{"formula": "NaMgSb", "sg": "P4/nmm", "case": "Ca substituting for Mg, 1 in 16", "xc": "evGW0@r2SCAN", "calculated width of the largest electronic gap close to EF [eV]": 1.780, "calculated energy separation between the highest filled and lowest empty states [eV]": 1.780}
{"formula": "ordered Cd0.8Hg0.2Se0.2Te0.8", "sg": "No. 8", "xc": "DFT-HSE06", "calculated width of the largest electronic gap close to EF [eV]": 1.024, "calculated energy separation between the highest filled and lowest empty states [eV]": 1.024}
{"formula": "HgO", "sg": "P3221", "measured": "HgO (Pnma): band gap = 2.2 eV (at an unstated temperature)", "xc": "DFT-HSE06", "calculated width of the largest electronic gap close to EF [eV]": 2.419, "calculated energy separation between the highest filled and lowest empty states [eV]": 2.419}
{"formula": "SbVO4", "sg": "No. 109", "case": "neutral oxygen vacancy (Vac_O) (next to 1 Sb and 2 V), calculated in a cell of 24 atoms", "xc": "PBE0", "calculated width of the largest electronic gap close to EF [eV]": 2.729, "calculated energy separation between the highest filled and lowest empty states [eV]": 2.729, "net magnetic moment of the simulation cell (spin only) [μ_B]": 8, "largest atomic spin magnetic moment [μ_B]": 1.646}